* TiAl3-type Pd3In, -1% biaxial strain parallel to (001): DFT-PBEsol volume 15.6 Å³/atom
* Fe6Pd5Ni (Immm): DFT-PBEsol bulk modulus 199 GPa
* CuPdCo2O4 (P2/m): WC (remark: doubtful: it includes the strain energy of another functional's geometry) formation energy -0.92 eV/atom
* Ru3Ir (Pmm2): DFT (r2SCAN) formation energy -0.05 eV/atom
* InGa4Al2Sb7 (R3m), -4.5% biaxial strain parallel to (0001): hybrid DFT (HSE06) theoretical smallest direct gap 0.670 eV
* BaAu (Pnma), +1.5% uniaxial strain along [010]: DFT (LDA) volume 30.8 Å³/atom [experiment: unstrained BaAu (Pnma): volume 32.83 Å³/atom (diffraction)]
* Ga2Al2NAs3 (P3m1): hybrid DFT (HSE06) theoretical band gap 0.00 eV
* HfZrTi4Mo2C6 (Pm): hybrid DFT (HSE06) theoretical band gap 0.00 eV
* Ge5Se7 (C2/m), +2% [100] uniaxial strain: DFT-PBEsol energy relative to the unstrained cell 1.098 meV/atom, uniaxial stress, positive in tension 0.850 GPa
* C4H6I2N2Zn (Cmcm), external pressure of 2 GPa: r²SCAN+D3(BJ) lowest optical phonon at the zone centre (negative if imaginary) -223.4 cm⁻¹
* MgZrNi (P-62m): SevenNet-l3i5 (machine-learned potential) (remark: doubtful: it relaxed to a cell whose proportions differ from the given one's by over 8%) elastic constant C44 47.08 GPa, Poisson's ratio (Hill average) 0.410, longitudinal speed of sound in a polycrystal 4.962 km/s, transverse speed of sound in a polycrystal 1.938 km/s, elastic Debye temperature 253.1 K
* ordered Cs0.5Rb0.5LaO2 (P-6m2), -3% [1-100] uniaxial strain: DFT (r2SCAN) median energy of the optical transitions 9.057 eV, energy relative to the unstrained cell 7.617 meV/atom, uniaxial stress, positive in tension -3.836 GPa
* Hf5Al4 (P6_3/mcm): optB88-vdW density of states within about 0.4 eV of the Fermi level 0.822 states/eV per atom
* Rh5Ge (C2/m): PET-MAD-S 1.6 (machine-learned potential) shear modulus (Hill average) 76.67 GPa, Young's modulus (Hill average) 205.8 GPa, Poisson's ratio (Hill average) 0.343, longitudinal speed of sound in a polycrystal 5.213 km/s, transverse speed of sound in a polycrystal 2.551 km/s, elastic Debye temperature 355.7 K
* Sr2Pt3LiBi4 (P-4m2): r²SCAN+SOC density of states within about 0.2 eV of the Fermi level 0.374 states/eV per atom
* Cd3Zn5S6Te2 (P3m1), +1.6% biaxial strain in the (0001) plane: hybrid DFT (HSE06) lattice constant a 4.153 Å, lattice constant c 26.47 Å, density 4.669 g/cm³, mean distance to the nearest neighbour 2.443 Å, shortest distance from Te to its first shell of neighbours 2.602 Å, longest distance from Te to its first shell of neighbours 2.823 Å
* K3Na2AuO2Te (P-4m2), +1% biaxial strain parallel to (001): MACE-MPA-0 (machine-learned potential) volume 27.9 Å³/atom
* SrLaZn2Si2 (P-3m1): SG4 volume 22.4 Å³/atom
* RuFeP4 (P2/m), +2% biaxial strain in (001), no Poisson relaxation: DFT (r2SCAN) electron effective mass 1.17 m_e
* VCo5Al2 (R-3m): hybrid DFT (HSE06) (remark: doubtful: the run may have ended in a false, metastable or unconverged electronic or spin state) magnetic moment 0.28 μB/atom
* VRhPd6 (P4/mmm): PBEsol+DMFT largest lasting moment of a d shell in the paramagnet 0.769 μB, largest instantaneous moment of a d shell 2.057 μB, mass enhancement of the quasiparticles 1.433
* monoclinic niobium ditelluride: rev-vdW-DF2 density of states within about 0.2 eV of the Fermi level 0.422 states/eV per atom
* CrMn2I6 (C2/m): r²SCAN+rVV10 lattice constant a 7.250 Å, lattice constant b 4.054 Å, lattice constant c 20.54 Å, density 5.084 g/cm³, mean distance to the nearest neighbour 2.851 Å, β of the conventional cell 91.94 °
* BaCu2SiSe4 (I222), +0.8% [100] uniaxial strain: hybrid DFT (HSE06) theoretical smallest direct gap 1.727 eV, energy relative to the unstrained cell 0.347 meV/atom, uniaxial stress, positive in tension 0.586 GPa [experiment: unstrained BaCu2SiSe4 (P3221): band gap 2.62 eV (powder)]
* TiFe3Al2 (P4/mmm), -3.6% biaxial strain parallel to (001): EAM (force field) (remark: doubtful: it relaxed to a cell whose proportions differ from the given one's by over 8%) energy relative to the unstrained cell -13.44 meV/atom, mean in-plane stress, positive in tension 4.924 GPa
* Rb3NaAu2P2 (Pm): PET-MAD-S 1.6 (machine-learned potential) formation energy -0.54 eV/atom
* ordered Cd0.75Zn0.25Se0.25Te0.75 (P3m1): DFT-PBEsol elastic constant C13 30.46 GPa, elastic constant C33 81.25 GPa, elastic constant C44 12.97 GPa, Poisson's ratio (Hill average) 0.345, longitudinal speed of sound in a polycrystal 3.385 km/s, transverse speed of sound in a polycrystal 1.645 km/s
* LaLi2Au3 (P4/mmm): hybrid DFT (HSE06) (remark: doubtful: it includes the strain energy of another functional's geometry) formation energy -0.56 eV/atom
* Ag2GaBiGeO6 (C2): mBEEF electron effective mass 1.26 m_e
* tungsten sulfoselenide (Imm2): r²SCAN+D3(BJ) volume 19.3 Å³/atom
* Ti2Zr2O (P4/mmm), with the lattice vectors of Hf2Zr2O: hybrid DFT (HSE06) theoretical band gap 0.00 eV
* hexagonal Mn3Ge (P6_3/mmc), -0.75% [0001] uniaxial strain: DFT (r2SCAN) magnetic moment 2.61 μB/atom [experiment: unstrained Mn3Ge (D0_22, I4/mmm): saturation moment per atom 0.23 μB (298 K, composition Mn3.4Ge)]